Computed values

(100) Co5Nb surface in Cmmm, No. 65, 5.3 Å film by PBEsol+DMFT => calculated band gap 0.00 eV
ordered In0.25Al0.75P0.5Sb0.5 in Cm, No. 8 by HSE06 => calculated band gap 0.95 eV
(001) Co3TaTi2 surface in Imma, No. 74, 5.9 Å film by r2SCAN => calculated band gap 0.00 eV
Ag3RbCs2As2 in R-3m, No. 166 by HSE06 => calculated band gap 2.06 eV
In3Te in P4/mmm, (110) surface, 11.1 Å film by r2SCAN+SOC => calculated band gap 0.00 eV
CdI2-type silicon disulfide by evGW0@r2SCAN => calculated band gap 2.61 eV
CaSrGe in P4/nmm, No. 129 by HSE06 => calculated band gap 0.89 eV
(11-20) Al6Cu2CoRh surface in P3m1, No. 156, 4.1 Å film by HSE06 => calculated band gap 0.00 eV
Na6AsBi in P-6m2, (11-20) surface, 13.1 Å film by r2SCAN => calculated band gap 0.29 eV
(101) PdGd2BaO5 surface in P4/mbm, No. 127, 8.7 Å film by HSE06 => calculated band gap 2.32 eV
MgCd2ZnO4 in C2/m, (010) surface, 7.9 Å film by HSE06 => calculated band gap 1.09 eV
Rh2Zr, (100)-cut slab, about 11 Å thick, with Pt for the outermost Rh by r2SCAN => calculated band gap 0.00 eV
(110) Sn2Au2PdSb2 surface in C2/m, No. 12, 11.8 Å film by HISS+SOC => calculated band gap 0.00 eV
TiCu2SeTe2 in Cmc21, No. 36 by r2SCAN => calculated band gap 0.00 eV
AsP in P3m1, No. 156 by LDA (remark: doubtful: it relaxed to a cell whose proportions differ from the given one's by over 8%) => calculated band gap 0.00 eV; vs measured: AsP (alloy, Cmce): band gap 0.23 eV (FTIR absorption)
AlCoGe in P4/nmm, No. 129 by rVV10+SOC => calculated band gap 0.00 eV
lanthanum antimonide, (110)-cut slab, about 15 Å thick by HSE03 => calculated band gap 0.00 eV
(010) zirconium germanate surface in P21/c, No. 14, 9.3 Å film by HSE06 => calculated band gap 4.64 eV
IrNiCu4 in P4/mmm by BEEF-vdW => calculated band gap 0.00 eV
ordered Sn0.5Si0.1Ge0.4 in Cm, No. 8 by HSEsol => calculated band gap 0.00 eV
(100) In2Hf5 surface in C2/m, No. 12, 6.3 Å film by HSE06 => calculated band gap 0.00 eV
ordered ScAl0.5In0.5Se3 in Cm, No. 8 by r2SCANh => calculated band gap 1.54 eV
Sc6Te3SeS2 in C2/m, No. 12 by HSE06 => calculated band gap 0.00 eV
(10-11) Ga3Pt3Mg surface in R-3, No. 148, 11.0 Å film by HISS => calculated band gap 0.00 eV